Computed values

| formula | space group | case | theory | remark | result | measured |
|---|---|---|---|---|---|---|
| NbO | Pm-3m | - | PBEsol | - | DOS within ~0.4 eV of EF 0.401 states/eV per atom | - |
| InZr6C(11-20) surface | R-3 | 8.5 Å thick | PBEsol | - | DOS within ~0.2 eV of EF 1.131 states/eV per atom | - |
| Ag2Ca3Ba2(110) surface | C2/m | 8.4 Å thick | rev-vdW-DF2 | - | DOS within ~0.2 eV of EF 0.940 states/eV per atom | - |
| CuAgTeO(100) surface | P4/nmm | 11.3 Å thick | PBEsol | - | DOS within ~0.2 eV of EF 0.440 states/eV per atom | - |
| CdSb2O6 | P-31m | Mo_Sb defect, on 1 of 6 sublattice sites | LDA | doubtful: it includes the strain energy of another functional's geometry | substitutional energy -0.9 eV | - |
| ZnMoO4 | P2/c | - | HSE06 | - | calculated bandgap 3.7 eV | band gap = 3.17 eV (powder, diffuse reflectance) |
| Mn2GeI6 | P-31m | 2D form, 1-layer-thick film | rVV10 | not the ground state | net magnetic moment μ 1.1 μB per atom | - |
| Ga3In2P4As | Cm | - | MS-PBEl | - | electron effective mass 0.08 m_e | - |
| Zn2Cs2STe2(110) surface | C2/m | 12.4 Å thick | HSE06 | - | calculated lowest direct band-gap energy E_dir 2.958 eV | - |
| CuNiYLa(110) surface | F-43m | 9.8 Å thick | LDA | doubtful: it includes the strain energy of another functional's geometry | surface energy γ 0.9 J/m^2 | - |
| Rh3Ca2As | R-3m | Ni_Rh defect, on 1 of 12 sublattice sites | LDA | - | DOS within ~0.4 eV of EF 0.554 states/eV per atom | - |
| Mg2V2O7 | C2/c | Au substituting for Mg, 1 in 8 | HSE06 | doubtful | calculated widest gap in the density of states around EF 1.996 eV | - |